First-principles data

formula, space group, case, functional, remark, result, lab value
YNi4Si, Cmmm, -, r2SCAN meta-GGA, -, ΔHf -0.59 eV/atom, -
Ta3NbW2Cu2, Pmm2, -, HISS+SOC, -, calculated band gap 0.00 eV, -
ordered ScTe₀.₅Se₁.₅, "P-4m2, no. 115", on the lattice of Y2TeSe3, PBEsol+SOC, -, "near-Fermi-level density of states (DOS, window half-width ≈ 0.2 eV) 0.253 states/eV per atom", -
WTiNa₂N₄, "I-4, no. 82", -, HSE06 hybrid DFT, -, calculated density 4.693 g/cc; mean nearest-neighbour (NN) spacing 2.018 Å; lattice constant a 5.258 Å; lattice parameter c 8.541 Å; mean Na–neighbor distance (4 nearest neighbors) 2.485 Å, -
TiSe2, Pbcn, -1.6% biaxial strain in the (001) plane, GFN1-xTB (tight binding), doubtful: it relaxed to a cell whose proportions differ from the given one's by over 8%; without LO-TO splitting, highest phonon wavenumber at q = 0 (without LO–TO splitting) 265 cm-1, -
LaClBrI, "R3m, no. 160", -, rVV10, -, cell volume per atom 34.5 Å3/atom, -
Ga₂InP₂As, "I-4m2, no. 119", -, GGA-PBEsol, -, direction-averaged hole mass mh (harmonic mean) 0.128 m_0; G_VRH 41.53 GPa; VRH Young's modulus 104.7 GPa; elastic constant C11 135.3 GPa; elastic constant C12 27.81 GPa, -
Ge₃P₄, "P-43m, no. 215", on the lattice of Si3P4, GGA-PBEsol, -, "near-Fermi-level density of states (DOS, window half-width ≈ 0.2 eV) 0.129 states/eV per atom", -
Al₃BP₃As, "Pmm2, no. 25", +0.75% biaxial strain in the (001) plane, HSE06 hybrid DFT, -, calculated Eg (direct) 1.520 eV, -
V₄Hf₂CN₅, "P3m1, no. 156", -, HSE06 hybrid DFT, -, calculated band gap 0.00 eV, -
AlGaInP₃, "Pmm2, no. 25", -, GGA-PBEsol, -, ΔHf -0.38 eV/atom, -
Pb2Ge3C, Imm2, on the lattice of Sn2Ge3C, r2SCAN meta-GGA, -, calculated band gap 0.00 eV, -
SnPtPd₂, "P4/mmm, no. 123", -, HSE06 hybrid DFT, -, K0 183 GPa, -
W₂Ge₃, "I4/mmm, no. 139", -, DFT-LDA, -, cell volume per atom 14.7 Å3/atom, -
ZnPbK₂F₆, "Fm-3m, no. 225", -, optB88-vdW, -, cell volume per atom 17.5 Å3/atom, -
AgAlSnTe4, I-4, -, r2SCAN meta-GGA, doubtful, direction-averaged optical dielectric constant 9.337; mean long-wavelength refractive index 3.056, -
Cs2TlTaSe4, I-42m, -, r2SCAN+D3(BJ)-ATM, without LO-TO splitting, highest phonon wavenumber at q = 0 (without LO–TO splitting) 275 cm-1, -
HgRbCsGeSe₄, "I222, no. 23", -, GGA-PBEsol, -, average electron effective mass 0.45 m_0, -
NbTi₃C₃N, "Amm2, no. 38", -, SevenNet-l3i5 (machine-learned potential), -, cell volume per atom 10.4 Å3/atom, -
RbAgHfF6, P312, -, r2SCAN meta-GGA, -, cell volume per atom 20.0 Å3/atom, -
ScNaTe2, P-3m1, -, r2SCAN meta-GGA, -, isotropic average of the lattice thermal conductivity tensor at 300 K 3.014 W m-1 K-1; lattice contribution to the thermal conductivity normal to the c axis at 300 K 3.821 W m-1 K-1; orientation-averaged phonon thermal conductivity at 300 K for isotopically pure material 3.075 W m-1 K-1, -
Cd₂Rh₃Sb, "P-3m1, no. 164", on the lattice of Rh3Zn2Sb, SevenNet-l3i5 (machine-learned potential), without LO-TO splitting, highest phonon wavenumber at q = 0 (without LO–TO splitting) 232 cm-1, -
WC-type zirconium monotelluride, -, "+1.5% uniaxial strain along [11-20], other dimensions held", GGA-PBEsol, -, calculated band gap 0.00 eV, -
YVO₄ (yttrium orthovanadate), "I4₁/amd, no. 141", +1% uniaxial strain along [001], TASK, -, calculated band gap 3.75 eV, "unstrained YVO4 (zircon, I41/amd): band gap 3.8 eV (single crystal, optical absorption and reflectance)"
Zn6SnO8, Fm-3m, -, SevenNet-l3i5 (machine-learned potential), -, longitudinal sound speed in the polycrystalline material 5.681 km s⁻¹; S-wave velocity of the polycrystalline material 2.783 km s⁻¹; elastic Debye temperature θD 416.1 K, -
ordered SnZnSe₁.₅Te₀.₅, "C2, no. 5", -, GGA-PBEsol, -, cell volume per atom 25.7 Å3/atom, -
Au₂RhY, "I4/mmm, no. 139", -, GGA-PBEsol, -, resistivity ρ at 300 K 13.8 μΩ-cm, -
MnSeF, "P3m1, no. 156", +2.25% shear strain between [11-20] and [1-100], r2SCAN+rVV10, -, total magnetic moment per atom 1.33 Bohr magnetons per atom, -
α-ThSi2-type LaGe2, I41/amd, +1.5% uniaxial strain along [001], GGA-PBEsol, doubtful, "near-Fermi-level density of states (DOS, window half-width ≈ 0.2 eV) 0.375 states/eV per atom", -
ordered KNaSe₀.₅Te₀.₅, "P4mm, no. 99", -, DFT-LDA, -, ΔHf -1.15 eV/atom, -
ordered TiTe₂.₅Se₀.₅, "Pm, no. 6", -, r2SCAN meta-GGA, -, "near-Fermi-level density of states (DOS, window half-width ≈ 0.4 eV) 0.306 states/eV per atom", -
ordered Sr₂Si₀.₅Ge₀.₅O₄, "F222, no. 22", -, r2SCAN+D3(BJ)-ATM, -, direction-averaged optical dielectric constant 2.984; mean long-wavelength refractive index 1.727, -